Calculated properties

formula & space group & measured & method & computed direct band gap [eV] \\
\hline
InAl$_4$N$_5$ & R3m, #160 & Al0.8In0.2N (alloy, P63mc): band gap 4.24 eV (film, along c, 300 K, spectroscopic ellipsometry) & AM05 & 1.381 \\